Crystal; Space group; Case; experiment; Method; Remark; Result
Au2RbCsF8; Imm2; -; -; r2SCAN; -; "ρ 5.864 g/cc; lattice constant b 6.558 Å; lattice constant c 12.40 Å; average nearest-neighbor distance around Cs (CN = 12) 3.147 Å; average nearest-neighbor distance around Rb (CN = 12) 3.129 Å"
1T-PtSe2; P-3m1; -; -; r2SCAN+D3(BJ); -; "DOS near EF (about ±0.2 eV) 0.139 states/eV per atom; average vF 3.426 10⁵ m/s"
Pb3S2Se; P-3m1; -; -; LDA; doubtful: the gap is so narrow that the bands may be crossed or inverted; calculated direct gap Eg,dir 0.050 eV
AlCoMn; P4/nmm; -; -; HSE06; -; "DOS near EF (about ±0.2 eV) 0.433 states/eV per atom; spin polarization P close to the Fermi level -47.17 %; highest spin magnetic moment among all atomic sites 4.106 μ_B"
Mn4Fe2GeSi; P-4m2; -; -; PET-OMat-S (machine-learned potential); without LO-TO splitting; top zone-centre optical mode 351 1/cm
ordered In0.6Ga0.4P; I-4m2; -; -; WC; -; calculated bandgap 0.88 eV
Lu2N; R-3m; in the unit cell of Sc2N; -; r2SCAN; -; "DOS near EF (about ±0.2 eV) 0.506 states/eV per atom; average vF 4.300 10⁵ m/s; free-carrier plasma energy averaged over all directions 4.318 eV; in-plane Drude plasma frequency 4.863 eV; c-axis unscreened plasma energy 2.941 eV; ρ × λ (directional average) 12.68 10⁻¹⁶ Ω m²"
InNb4C2Te; P-6m2; -; -; SevenNet-l3i5 (machine-learned potential); without LO-TO splitting; top zone-centre optical mode 524 1/cm
In2GaAuO6; P-1; -; -; MACE-MPA-0 (machine-learned potential); -; E_f -1.36 eV per atom
Ti4As4Te3Se; C2; -; -; PBEsol+DMFT; -; "largest long-lived d-shell local moment in the paramagnetic state 0.016 μ_B; maximum instantaneous local moment of a d shell 1.602 μ_B; QP mass enhancement 1.090"
tiemannite (mercuric selenide); -; -; volume 27.98 Å³/atom (diffraction); PET-OMAD-S (machine-learned potential); -; cell volume per atom 28.8 Å^3/atom
AcRbSe2; P6_3/mmc; -; -; r2SCAN+D4; -; E_f -2.09 eV per atom
Al2GaPN2; P3m1; -; -; PET-OMAD-S (machine-learned potential); -; compression modulus 132 GPa
sinoite (disilicon dinitride oxide); -; (001) in-plane biaxial strain of +4.5%; "Si2N2O (Cmc21): a = 8.872, b = 5.492, c = 4.849 Å (diffraction, on the paper's own axes); unstrained Si2N2O (Cmc21): density 2.8 g/cm³ (theoretical (fully dense) density)"; r2SCAN; -; "lattice parameter a 9.288 Å; lattice constant b 5.749 Å; lattice constant c 4.775 Å; ρ 2.610 g/cc; mean nearest-neighbor separation 1.690 Å; shortest Si nearest-neighbour distance 1.662 Å"
LN-type zinc metatitanate; -; (0001) in-plane biaxial strain of -1.5%; unstrained ZnTiO3 (R-3): band gap 3.06 eV; DD-r2SCANH; -; calculated direct gap Eg,dir 5.006 eV
In2Rh2LaB; P4/mmm; -; -; r2SCAN; -; "ρ 8.554 g/cc; mean nearest-neighbor separation 2.493 Å; lattice parameter a 4.254 Å; lattice constant c 6.278 Å; mean Rh-site bond distance (CN = 2) 2.127 Å"